According to DFT (PBE), the (100) face of tetragonal SrAg₂Si₂ (strontium silver silicide) (I4/mmm) (film thickness 6.6 Å) has a surface formation energy of 0.9 J/m2.
According to LAK, the (001) surface of GeSiO4 (P21/c) (4.7 Å film) has a theoretical bandgap energy of 5.3 eV.
At the DFT (PBE) level, tetragonal Pd₂InSb (palladium indium antimonide) (P4/mmm) shows an electronic DOS in a window of about ±0.4 eV centered on the Fermi energy of 0.370 states/eV per atom.
According to DFT (PBEsol), the (010) face of orthorhombic Ti-Ta-Al compound TiTaAl₄ (Amm2) (film thickness 5.9 Å) has an electronic DOS in a window of about ±0.2 eV centered on the Fermi energy of 0.612 states/eV per atom.
At the DFT (PBEsol) level, the (010) face of monoclinic ordered Hf₀.₅Ti₀.₅O₂ (Pc) (film thickness 14.2 Å) shows a surface formation energy of 1.1 J/m2.
According to DFT (PBE), the (112̄0) face of hexagonal BaPtSb (barium platinum antimonide) (P6̄m2) (film thickness 9.2 Å) has a surface formation energy of 0.7 J/m2.
At the DFT (r2SCAN) level, a neutral vacant Al site (Va_Al) (site 1 of 3) in hexagonal W-Al compound WAl₅ (P6₃22) (supercell size: 48 atoms) shows an electronic DOS in a window of about ±0.4 eV centered on the Fermi energy of 0.202 states/eV per atom.
At the SCAN level, the (110) face of zinc-blende Si₀.₅Ge₀.₅ (9.9-Å-thick slab passivated with hydrogen) shows an ionization potential (IP) of 4.8 eV.
According to SevenNet-0+D3(BJ) (machine-learned potential), a neutral vacant O site (Va_O) (next to 2 Hf and 1 Sn) in orthorhombic HfSnO₄ (hafnium tin oxide) (Cmmm) (biaxially strained by -0.75% in the (001) plane (tetragonal {001}), cell of 24 atoms, relative to the elemental phases) has an energy of formation of 5.2 eV.
According to DFT (PBEsol), orthorhombic ScTaB₂ (scandium tantalum boride) (Pmn2₁) has a volume per atom of 12 Å³ per atom.
At the PET-OMAD-S (machine-learned potential) level, the (112̄0) face of rhombohedral AgHf₂N₃ (silver hafnium nitride) (R3̄m) (film thickness 8.2 Å) shows a surface formation energy of 2.0 J/m2.
According to PET-OMat-S (machine-learned potential), orthorhombic ordered Ta₀.₅Nb₀.₅P (Imm2) has a bulk modulus of 197 GPa.
According to r2SCANh, rhombohedral ZnGeN₂ (R3m) has a theoretical bandgap energy of 0.0 eV. Experimentally, ZnGeN2 (Pna21) has a band gap of 3.2 eV (powder, diffuse reflectance at room temperature).
According to DFT (PBEsol), the (010) face of monoclinic ordered GeS₀.₅Te₀.₅ (Cm) (film thickness 4.0 Å) (remark: doubtful: it includes the strain energy of another functional's geometry) has a surface formation energy of 0.3 J/m2.
According to r2SCAN+SOC, a W-on-Mo substitution (W_Mo) (site 1 of 2) in hexagonal MoN (molybdenum nitride) (P6₃/mmc) (1-in-16 replacement) (remark: doubtful: it includes the strain energy of another functional's geometry) has a substitution energy E_sub of 0.2 eV.
At the DFT (PBEsol) level, orthorhombic TiVWNbO₈ (Pmmm) (remark: doubtful: the cell and its end members may not have kept one structure) shows an E_mix (ref. TiW₂NbO₈ and TiV₂NbO₈, both Pmmm) of -30.42 meV per atom.
At the SCAN level, monoclinic ZrSn₃Si₄S₂O₁₄ (Pm) shows a CBM effective mass of 0.41 m₀.
At the LDA (VWN) level, a two-dimensional (2D) nanosheet of rhombohedral YCl (yttrium chloride) (R3̄m) (thickness of 3 layers) (remark: doubtful: it includes the strain energy of another functional's geometry) shows a cleavage energy of 0.1 J/m2.
At the DFT (r2SCAN) level, the (110) face of tetragonal NbP (niobium phosphide) (I4₁md) (film thickness 4.7 Å) shows a WF of 4.6 eV.
At the DFT (PBEsol) level, the (010) surface of TaW2Mo (Cmm2) (6.8 Å film) shows an electronic DOS in a window of about ±0.2 eV centered on the Fermi energy of 0.946 states/eV per atom.
At the DFT (r2SCAN) level, a neutral In vacancy in InGaP2 (P3m1) (36-atom cell, from the pure elements) (remark: doubtful) shows an energy of formation of 4.2 eV.
According to PBE+D3(BJ), a sheet of TiSnS2Se2 (Pm) (1 layer) has an electronic DOS in a window of about ±0.2 eV centered on the Fermi energy of 0.182 states/eV per atom.
According to DFT (PBEsol), TaNb3N4 (Fmm2) has an electronic DOS in a window of about ±0.4 eV centered on the Fermi energy of 0.114 states/eV per atom.
At the DFT (LDA) level, the (10-10) surface of hcp Y (P63/mmc) (9.3 Å film) shows an electronic DOS in a window of about ±0.2 eV centered on the Fermi energy of 1.925 states/eV per atom.
At the DFT (PBEsol) level, Sc substituting for Zr in HfZrO4 (P21) (1 in 4) (remark: doubtful) shows a total spin moment per cell of 0.218 μB and a largest local spin magnetic moment μ_spin of 0.031 μB.
At the PBE+D3(BJ) level, a B-on-C substitution (B_C) (site 4 of 4) in tetragonal Si₂C₃ (I4̄m2) (1-in-30 replacement) (remark: doubtful) shows a total spin moment per cell of 0.340 μB and a largest local spin magnetic moment μ_spin of 0.083 μB.
At the MACE-MPA-0 (machine-learned potential) level, a neutral Hf vacancy (site 2 of 3) in Hf3ZrC2N2 (Pmm2) (32-atom cell, from the pure elements) shows an energy of formation of 5.1 eV.
At the PW91 level, Mg4TeSe3 (P-43m) shows a theoretical maximum bandgap in the neighbourhood of the Fermi energy of 2.135 eV and a theoretical energy separation between the highest filled and lowest empty states of 2.135 eV.
At the DFT (PBE) level, the (0001) face of alpha-quartz BeF₂ (P3₁21) (film thickness 10.6 Å) shows a theoretical min. direct gap of 6.820 eV.
At the PBE+D3(BJ) level, a neutral vacant Te site (Va_Te) (site 5 of 6) in triclinic BiSb₃Te₆ (P1) (vs. pure elements, 30 atoms/cell) shows an energy of formation of 1.5 eV.
According to DFT (LDA), a N-on-O substitution (N_O) (site 2 of 3) in tetragonal KLaTi₂O₆ (potassium lanthanum titanium oxide) (P4/mmm) (4.17% N-doped) has an a-axis length of 3.854 Å, a c of 7.779 Å, an average bond length at the dopant site (2 nearest neighbors) of 1.903 Å and an atomic volume change ΔΩ/Ω_0 of 0.554 %.
According to vdW-DF-cx, monoclinic Ga₃SeS₂ (C2/m) has a theoretical min. direct gap of 1.260 eV.